Calculated properties

r²SCAN run on Li₃Mg₂Ga₃O₈ (lithium magnesium gallium oxide) (space group R3̄m, No. 166) finished: density = 4.73 g/cm³, energy above competing phases = 20 meV/atom, cohesive energy = 4.83 eV/atom
HSE06 run on In₂ThI₆ (indium thorium iodide) (space group P2₁/c, No. 14) finished: computed band gap = 2.94 eV
r²SCAN+rVV10 run on (001) NbSiAs surface (space group P4/nmm, No. 129) finished: surface energy = 1.19 J/m²
r²SCAN run on BiF₃ (bismuth fluoride) (space group Pnma, No. 62) finished: computed least direct gap = 5.42 eV
r²SCAN run on Cr3Si-type Mo₃Al finished: density = 8.64 g/cm³, energy above competing phases = -128 meV/atom, cohesive energy = 5.38 eV/atom, states at Fermi level = 0.43 per eV per atom [experiment: density = 8.619 g/cm³ (X-ray)]
r²SCAN+rVV10 run on LaBSe3 (space group P21/c), (100) surface finished: ionization potential = 6.34 eV
the study of a defect (r²SCAN+rVV10, against HSE06's band edges) run on perovskite SrHfS3 (space group Pnma), P on S's site finished: peak energy of the emission = 0.67 eV, defect's classical barrier to capture = 0.21 eV
r²SCAN+rVV10 run on AuBe5-type ZrCu₅ finished: volume = 13.1 Å³ per atom
vdW-DF-cx run on Li₂PdCl₆ (lithium palladium chloride) (space group R3̄, No. 148) finished: energy of formation = -1.17 eV per atom
r²SCAN run on V₃B₄ (vanadium boride) (space group Immm, No. 71) finished: volume = 8.4 Å³ per atom [experiment: volume = 8.62 Å³/atom (295 K, diffraction)]
r²SCAN run on Pb₃ErRhO₆ (lead erbium rhodium oxide) (space group R3̄c, No. 167) finished: energy of formation = -1.67 eV per atom
vdW-DF-cx run on SrSeCl (space group P2₁/c, No. 14) finished: volume = 28.8 Å³ per atom
r²SCAN run on KSr₂PdH₅ (potassium strontium palladium hydride) (space group I4/mcm, No. 140) finished: net moment = 0.00 μB per atom
HSE06+D3 run on HgBrCl (space group Pmmn) finished: net moment = 0.00 μB per atom
PBE run on ThB₄ (thorium boride) (space group P4/mbm, No. 127), (110) facet finished: surface energy = 2.37 J/m²
r²SCAN+rVV10 run on CuZn2AlTe4 (space group Pnma) finished: density = 5.44 g/cm³, energy above competing phases = 41 meV/atom, cohesive energy = 3.08 eV/atom
RPBE run on (112̄1) ZrNiAl-type HfRuP surface finished: barrier to splitting adsorbed N2 in RPBE = 0.90 eV, barrier to splitting gaseous N2 in RPBE = 0.54 eV, energy of N2's fragments side by side in RPBE = -1.07 eV, transition-state energy for splitting N2 in RPBE = 0.54 eV, adsorption energy of whole N2 in RPBE = -0.37 eV
r²SCAN run on xenotime-type NdPO₄ finished: volume = 13.1 Å³ per atom [experiment: NdPO4 (P21/c): volume = 12.14 Å³/atom (diffraction)]
r²SCAN+D4 run on monoclinic ScOF (space group P2₁/c, No. 14) finished: volume = 11.3 Å³ per atom [experiment: volume = 11.46 Å³/atom (diffraction)]
HSE06 run on CoRhO₂(OH)₂ (space group C2/m, No. 12) finished: computed least direct gap = 2.90 eV
r²SCAN+rVV10 run on NaCa₄HO₄ (space group I4/m, No. 87) finished: net moment = 0.00 μB per atom
r²SCAN run on thiospinel CuRh₂S₄ finished: shear modulus = 36 GPa, Young's modulus = 99 GPa
r²SCAN run on Ag₃Hg₃Sn₄O₁₂ (silver mercury tin oxide) (space group P6̄2m, No. 189), (0001) facet, another cut finished: surface energy = 1.71 J/m²
HSE06 run on LiIrSe₂ (lithium iridium selenide) (space group P3̄m1, No. 164) finished: computed least direct gap = 1.81 eV